Calculated properties

According to r²SCAN, KPt4BeAs2 [P4/mmm] has a D_calc of 10.81 g cm⁻³, a cohesive energy per atom of 4.69 eV atom⁻¹ and an electronic density of states at the Fermi level N(E_F) of 0.39 per eV per atom.
At the r²SCAN level, Gd3Pd4 [R-3] shows an enthalpy of formation of -0.9 eV atom⁻¹. Measurements on it find a formation enthalpy of -619.5 kJ/mol (powder, direct synthesis calorimetry).
According to G0W0 from r2SCAN, Cs4CaCdSe4 [I222] (start: r²SCAN) has a smallest direct quasiparticle gap from G0W0 on top of r2SCAN of 4.09 eV and a lowest direct bandgap relative to the fundamental bandgap (one-shot GW from r2SCAN) of 0.20 eV.
According to r²SCAN, PrMn2Si2 [I4/mmm] has a V/N of 18 Å³/atom. In experiments on it, the volume is 17.05 Å³/atom (diffraction).
According to r²SCAN, spinel MgSc2Se4 [Fd-3m] has a V/N of 25 Å³/atom.
At the r²SCAN level, Na2Li5Cu2Cl11 [P-1] shows a magnetization M of 0.0 μB per atom.
According to r²SCAN, K2AgCuF6 [R3] has a D_calc of 3.93 g cm⁻³, an E_hull (compound itself excluded from the hull) of 77 meV atom⁻¹ and a cohesive energy per atom of 3.54 eV atom⁻¹.
According to r²SCAN, NaCaPt2Cd [Imm2] has a D_calc of 8.72 g cm⁻³, an E_hull (compound itself excluded from the hull) of 34 meV atom⁻¹, a cohesive energy per atom of 3.74 eV atom⁻¹ and an electronic density of states at the Fermi level N(E_F) of 0.29 per eV per atom.
At the r2SCAN+rVV10 level, CsAuCl3 [C2/m] shows a V/N of 30 Å³/atom. In the lab, CsAuCl3 (Fm-3m) shows a volume of 28.61 Å³/atom (diffraction).
According to r²SCAN, α-CsSb [P212121] has a D_calc of 4.38 g cm⁻³, an E_hull (compound itself excluded from the hull) of -39 meV atom⁻¹ and a cohesive energy per atom of 2.23 eV atom⁻¹. Measurements on CsSb (P212121) find a density of 4.58 g/cm³ (X-ray).
At the PBE level, YNiAl4 [Cmcm] shows a magnetization M of 0.0 μB per atom.
At the r²SCAN level, LaYMg4Si4 [P4/mmm] (without spin polarization) shows a calculated bandgap energy of 0.0 eV.
According to r²SCAN, Ti5Mn7H3 [P3] has a magnetization M of 0.6 μB per atom.
At the r2SCAN+rVV10 level, SmSbTe [P4/nmm] shows an enthalpy of formation of -1.4 eV atom⁻¹.
According to HSEsol, TlCuSe [P4/nmm] has a calculated E_g (direct) of 1.42 eV, a bandgap calculated with spin–orbit coupling (SOC) of 0.40 eV, a D_calc of 8.53 g cm⁻³ and an E_hull (compound itself excluded from the hull) of -1 meV atom⁻¹. As measured, TlCuSe (P4/nmm) has a band gap of 0.56 eV (polycrystal, doped, Arrhenius fit of Hall carrier density).
At the PBE level, Rb4PtCrSe4 [P21] shows a D_calc of 4.72 g cm⁻³, an E_hull (compound itself excluded from the hull) of 55 meV atom⁻¹ and a cohesive energy per atom of 3.15 eV atom⁻¹.
At the r2SCAN+rVV10 level, BiPoI [P3m1] shows a D_calc of 7.69 g cm⁻³, an E_hull (compound itself excluded from the hull) of -40 meV atom⁻¹ and a cohesive energy per atom of 2.51 eV atom⁻¹.
According to r²SCAN, Mn2Ir4CuGa [R-3m] has a D_calc of 15.56 g cm⁻³, a cohesive energy per atom of 5.52 eV atom⁻¹ and an electronic density of states at the Fermi level N(E_F) of 0.636 per eV per atom.
According to r²SCAN, Ac2Ti2As2O3 [I4/mmm] has an E_hull (compound itself excluded from the hull) of 4 meV atom⁻¹ and an electronic density of states at the Fermi level N(E_F) of 0.21 per eV per atom.
At the r²SCAN level, Ba3Ru2O7 [I4/mmm] shows an enthalpy of formation of -2.2 eV atom⁻¹.
At the r²SCAN level, Rh2B [Pnma] shows a D_calc of 10.45 g cm⁻³, an E_hull (compound itself excluded from the hull) of 77 meV atom⁻¹, a cohesive energy per atom of 5.92 eV atom⁻¹ and an electronic density of states at the Fermi level N(E_F) of 0.77 per eV per atom.
According to r²SCAN, Ca2Pd2Ge [Fdd2] has a V/N of 21 Å³/atom.
According to r²SCAN, Nb4Ir4Ga4Al [P-43m] has a calculated bandgap energy of 0.0 eV.
According to r²SCAN, Zr2V3Os [P63/mmc] has a V/N of 17 Å³/atom.